r2SCAN+rVV10 predicts that MgSb2O6 [P42/mnm] has a total magnetic moment per atom of 0.0 Bohr magnetons per atom.
When Tb2Pd2In (P4/mbm) is measured, the saturation moment per atom is 3.82 μB (in a saturating field, 2 K, magnetisation up to 14 T along the easy c axis). r²SCAN predicts that Tb2Pd2In [Immm] (remark: 4f moments left out) has a total magnetic moment per atom of 0.0 Bohr magnetons per atom.
r2SCANh gives rhombohedral Ba2NH [R-3m, #166] a total magnetic moment per atom of 0.0 Bohr magnetons per atom.
rev-vdW-DF2 predicts that monoclinic ZrPI [C2/m, #12] has a total magnetic moment per atom of 0.0 Bohr magnetons per atom.
r²SCAN gives cubic Lu2Na3Cs3F12 [Ia-3d, #230] a total magnetic moment per atom of 0.0 Bohr magnetons per atom.
r2SCAN+rVV10 gives rhombohedral Al2CaSb2 [R-3m, #166] a total magnetic moment per atom of 0.0 Bohr magnetons per atom.
r²SCAN predicts that orthorhombic BeO [Pnnm, #58] has a total magnetic moment per atom of 0.0 Bohr magnetons per atom.
r²SCAN predicts that tetragonal Al2Ga3Ba [I4/mmm, #139] has a total magnetic moment per atom of 0.0 Bohr magnetons per atom.
GGA-PBEsol predicts that orthorhombic Nb3BN [Cmcm, #63] has a total magnetic moment per atom of 0.0 Bohr magnetons per atom.
r²SCAN gives LuThNH3 [P3m1] a total magnetic moment per atom of 0.0 Bohr magnetons per atom.
r2SCAN+rVV10 gives cubic CsIO3 [Pm-3m, #221] a total magnetic moment per atom of 0.0 Bohr magnetons per atom.
r²SCAN predicts that tetragonal Pb2BaBrF5 [P4/nmm, #129] has a total magnetic moment per atom of 0.0 Bohr magnetons per atom.
r2SCAN+rVV10 gives hexagonal CrAgKO4 [P63, #173] a total magnetic moment per atom of 0.0 Bohr magnetons per atom.
r²SCAN gives rhombohedral KGeCl3 [R3c, #161] a total magnetic moment per atom of 0.0 Bohr magnetons per atom.
r²SCAN gives MgHgCd2 [I4/mmm] a total magnetic moment per atom of 0.0 Bohr magnetons per atom.
optB86b-vdW gives rhombohedral Ge2TeI2 [R-3m, #166] a total magnetic moment per atom of 0.0 Bohr magnetons per atom.
r2SCAN+rVV10 gives vacancy-ordered double perovskite HfCs2I6 a total magnetic moment per atom of 0.0 Bohr magnetons per atom.
r²SCAN gives CsSnF3 [R3c] a total magnetic moment per atom of 0.0 Bohr magnetons per atom.
GGA-PBEsol predicts that tetragonal ScCoN [P4/mmm, #123] has a total magnetic moment per atom of 0.4 Bohr magnetons per atom.
HSE06+D3 predicts that rock-salt CdS [Fm-3m] has a total magnetic moment per atom of 0.0 Bohr magnetons per atom.
r²SCAN predicts that trigonal Al2TeO6 [P-31m, #162] has a total magnetic moment per atom of 0.0 Bohr magnetons per atom.
r²SCAN gives orthorhombic InOBr [Pmmn, #59] a total magnetic moment per atom of 0.0 Bohr magnetons per atom.
r2SCAN+rVV10 predicts that tetragonal PdBaSbF [P4/nmm, #129] has a total magnetic moment per atom of 0.0 Bohr magnetons per atom.
r²SCAN gives rhombohedral Ti2Mg2CO3 [R-3m, #166] a total magnetic moment per atom of 0.0 Bohr magnetons per atom.
r2SCAN+rVV10 gives trigonal HgBr [P-3m1, #164] a total magnetic moment per atom of 0.0 Bohr magnetons per atom.
r²SCAN predicts that LuHg2 [I4/mmm] has a total magnetic moment per atom of 0.0 Bohr magnetons per atom.
r2SCAN+rVV10 predicts that Sn4Sb3 [Cmmm] has a total magnetic moment per atom of 0.0 Bohr magnetons per atom.
r²SCAN predicts that In4As2Se3 [Imm2] has a total magnetic moment per atom of 0.0 Bohr magnetons per atom.
r²SCAN gives hexagonal BeThGe [P-6m2, #187] a total magnetic moment per atom of 0.0 Bohr magnetons per atom.
r2SCAN+rVV10 predicts that tetragonal Pb3BaS4 [I4/mmm, #139] has a total magnetic moment per atom of 0.0 Bohr magnetons per atom.
r²SCAN predicts that tetragonal Ru2BaP2 [I4/mmm, #139] has a total magnetic moment per atom of 0.0 Bohr magnetons per atom.
r2SCAN+rVV10 predicts that rhombohedral Sr2As [R-3m, #166] has a total magnetic moment per atom of 0.0 Bohr magnetons per atom.